First-principles data

Q: What does r2SCAN+rVV10 give for Sn4Si4C5Ge3 (P3m1, trigonal) (ε_biax = -1.2% in the (0001) plane)?
A: The density of states within about 0.4 eV of the Fermi energy is 0.135 states/eV per atom.

Task: estimate the PET-OMat-S (machine-learned potential) result for Mn3Fe3Pb2 (P-6m2, hexagonal) (remark: without LO-TO splitting).
Answer: highest phonon wavenumber at q = 0 (without LO–TO splitting) 245 cm^-1

Task: estimate the r2SCAN+rVV10 result for HfPtS2Se2 (P2/m, monoclinic) (+2.25% shear, axes [001] and [010]).
Answer: theoretical direct band gap 1.015 eV

Task: estimate the DFT (r2SCAN) result for wurtzite tin monocarbide (P63mc, hexagonal) (initialized in the wurtzite phase).
Answer: formation enthalpy 0.69 eV/atom

Q: What does PW91 give for AlB2N2P (Cm)?
A: The CBM effective mass is 0.71 m0.

Q: What does optB88-vdW give for GeC3O8 (C2, monoclinic)?
A: The CBM effective mass is 0.89 m0.

Task: estimate the hybrid DFT (HSE06) result for YTaO4 (yttrium orthotantalate) (P-4m2, tetragonal).
Answer: theoretical direct band gap 4.262 eV
When YTaO4 (C2/c) is measured, the optical gap is 5.0 eV (single crystal, absorption edge from Tauc plots of polarized transmittance).

Task: estimate the DFT (LDA) result for V2S5 (vanadium(V) sulfide) (Cmmm, orthorhombic) (pressure: 0.5 GPa) (remark: doubtful).
Answer: cell volume per atom 20.3 Å^3/atom